When a sheet of Bi2Te2Se (space group R3m) (2 layers) is calculated with PBE+D3(BJ) (remark: doubtful), the electron affinity is 5.06 eV.

We ran DFT (LDA) on the (110) surface of SiSn (space group F-43m) (10.7 Å film, hydrogen-capped) and found that its ionization energy is 4.50 eV.

We ran vdW-DF-cx on monoclinic Ga<sub>2</sub>AlInAsSb<sub>3</sub> (space group Cm, no. 8) and found that its energy of formation is -0.15 eV/atom.

When monoclinic ordered Sn<sub>0.25</sub>Si<sub>0.75</sub> (space group Cm, no. 8) is calculated with SevenNet-l3i5 (machine-learned potential), the volume is 24.0 Å³/atom.

We ran revTPSS on Au substituting for Ru in RuB2 (space group Pmmn) (1 in 8) and found that its density of states within about 0.4 eV of the Fermi level is 0.350 states/eV per atom.

When orthorhombic CdHgZnS<sub>3</sub> (space group Imm2, no. 44) is calculated with DFT (LDA), the lattice constant a is 3.958 Å, the lattice constant b is 3.965 Å, the lattice constant c is 17.10 Å, the density is 5.874 g/cm³, the mean distance to the nearest neighbour is 2.410 Å and the shortest distance between two atoms is 2.324 Å.

When a neutral missing Nb atom (VNb) (next to 2 C and 4 N) in monoclinic Ti<sub>3</sub>Nb<sub>2</sub>CN<sub>4</sub> (space group Cm, no. 8) (30-atom cell) is calculated with WC, the density of states within about 0.4 eV of the Fermi level is 0.325 states/eV per atom.

We ran DFT-r2SCAN on a neutral H interstitial (H<sub>i</sub>) in trigonal BaSb<sub>2</sub>O<sub>6</sub> (space group P-31m, no. 162) (27-atom cell, from the pure elements) (remark: doubtful: it includes the strain energy of another functional's geometry) and found that its defect formation energy is 1.61 eV.

When a (010) slab of PbBi (about 13 Å thick (on the ordered crystal's own axes), with Sn for the outermost Pb) is calculated with DFT-PBEsol, the work function is 3.89 eV.

We ran DFT-r2SCAN on the (0001) surface of β-Sn3N4 (space group P63/m) (6.9 Å film) and found that its theoretical band gap is 0.50 eV. In the lab, bulk Sn3N4 (γ, spinel, Fd-3m) shows a band gap of 1.55 eV.

We ran DFT-PBE on the (11-20) facet of rhombohedral NbSiC<sub>2</sub> (space group R3m, no. 160) (9.6 Å film) (remark: doubtful: it includes the strain energy of another functional's geometry) and found that its surface energy is 1.64 J/m2.

When beta-quartz SiO<sub>2</sub> is calculated with PBE+D3, the volume is 13.8 Å³/atom. Measurements on it find a volume of 13.23 Å³/atom (diffraction).

We ran DFT-PBE on trigonal ordered HfSe<sub>1.2</sub>Te<sub>0.8</sub> (space group P3m1, no. 156) and found that its density of states within about 0.4 eV of the Fermi level is 0.212 states/eV per atom.

We ran LAK on monoclinic Bi<sub>4</sub>S<sub>4</sub>BrCl<sub>3</sub> (space group Pm, no. 6) (remark: doubtful: it includes the strain energy of another functional's geometry) and found that its energy of mixing from BiSBr and BiSCl in the Pnma structure is 2.266 meV/atom.

We ran HSE06@PBE on the (010) surface of Ga2AlPAs2 (space group Imm2) (12.0 Å film) and found that its theoretical band gap is 1.64 eV.

We ran DFT-PBEsol on the (001) surface of WMo2Si6 (space group Immm) (19.2 Å film) and found that its work function is 4.88 eV.

We ran DFT-PBE on the (11-20) facet of rhombohedral ordered InP<sub>0.4</sub>As<sub>0.6</sub> (space group R3m, no. 160) (8.6 Å film) and found that its ionization energy is 5.02 eV.

When the (110) facet of cubic Ti (space group Fm-3m, no. 225) (8.6 Å film) is calculated with spline MEAM (force field), the surface energy is 1.66 J/m2. Measurements on Ti (P63/mmc) find a mean surface energy of 1.7 J/m².

When a neutral Ir-on-Ni antisite defect (IrNi) in tetragonal IrPd<sub>2</sub>NiGe<sub>2</sub> (space group P-4m2, no. 115) (24-atom cell) is calculated with DFT-PBE, the density of states within about 0.4 eV of the Fermi level is 0.469 states/eV per atom.

When the (11-20) facet of trigonal ordered Cd<sub>0.5</sub>Zn<sub>0.5</sub>S (space group P3m1, no. 156) (7.9 Å film) is calculated with PBE+D4 (remark: doubtful: it includes the strain energy of another functional's geometry), the surface energy is 0.50 J/m2.

When the (11-20) facet of monoclinic ordered Ga<sub>0.4</sub>Al<sub>0.6</sub>Sb (space group Cm, no. 8) (8.7 Å film) is calculated with MS2 (remark: doubtful: it includes the strain energy of another functional's geometry), the surface energy is 0.64 J/m2.

We ran DFT-r2SCAN on the (110) facet of cubic TiCo (space group Pm-3m, no. 221) (4.1 Å film) (remark: doubtful) and found that its net moment is 0.03 μB/atom.

We ran DFT-PBE on the (001) facet of tetragonal Zr<sub>2</sub>TiN<sub>3</sub> (space group I4/mmm, no. 139) (13.5 Å film) and found that its work function is 2.19 eV.

When a neutral missing vanadium atom (Va<sub>V</sub>) in hexagonal Ti<sub>3</sub>V<sub>2</sub>Si<sub>3</sub> (space group P6<sub>3</sub>/mcm, no. 193) (32-atom cell) is calculated with DFT-r2SCAN, the mean outward shift of the defect site's first shell of neighbours is -0.036 Å and the largest shift of a host atom is 0.041 Å.